DFT results

Crystal; Space group; System; experimental value; Method; Remark; Result
Y2GaSn; P21/m; (20-1) surface; -; r2SCAN+rVV10; -; surface energy γ 1.3 J/m2
InSbO3; R-3; -; -; vdW-DF-cx; -; "calculated density 5.42 g/cm3; energy above the lowest-energy combination of other phases 252 meV per atom"
Sm2W3Si4; P21/c; (100) surface; -; r²SCAN; -; electron work function 3.9 eV
InW2; P-3m1; -; -; r²SCAN; -; ΔE_f 0.5 eV atom⁻¹
InPd2Sr; Pnma; -; -; r2SCAN+rVV10; -; B_0 69 GPa
U5O4S5; I4/mmm; (001) facet; -; PBEsol; -; electron work function 4.8 eV
TiMn16Si15O48; P1; -; -; PBE0; -; ΔE_f -2.6 eV atom⁻¹
Ru3Cr; P63/mmc; (0001) facet; -; r²SCAN; -; surface energy γ 2.5 J/m2
La2Hf3O9; C2/m; -; -; G0W0@r2SCAN; -; computed G0W0 band gap 5.73 eV
ZrRb2Te3; P21/c; -; -; r2SCAN+rVV10; -; "calculated density 4.67 g/cm3; energy above the lowest-energy combination of other phases -28 meV per atom; cohesive energy 3.73 eV atom⁻¹"
SnAu3Ba2; Pmm2; -; -; r2SCAN+rVV10; -; volume per atom 29 Å3/atom
Ti4BN2; C2/m; (101) surface; -; r²SCAN; -; surface energy γ 2.0 J/m2
beta-dimolybdenum nitride; -; ISPIN = 1; Mo2N (I41/amd): formation enthalpy -81.89 kJ/mol (powder, 298 K, combustion calorimetry); r²SCAN; -; ΔE_f -0.3 eV atom⁻¹
CeAsO3; P21/c; -; -; r2SCAN+rVV10; the magnetic order is undecided; "max. atomic moment 0.95 μB; saturation magnetization 0.17 T; lowest energy among non-FM spin configurations, referenced to FM 0.0 meV per magnetic atom"
Cr2B3; Cmcm; (131) facet; -; r²SCAN; -; "H adsorption energy (r2SCAN) -0.63 eV; Cl adsorption energy (r2SCAN) -1.44 eV; r2SCAN adsorption energy of H relative to that of Cl 0.81 eV"
Sc5Si2Bi2; Cmce; -; -; r²SCAN; -; volume per atom 22 Å3/atom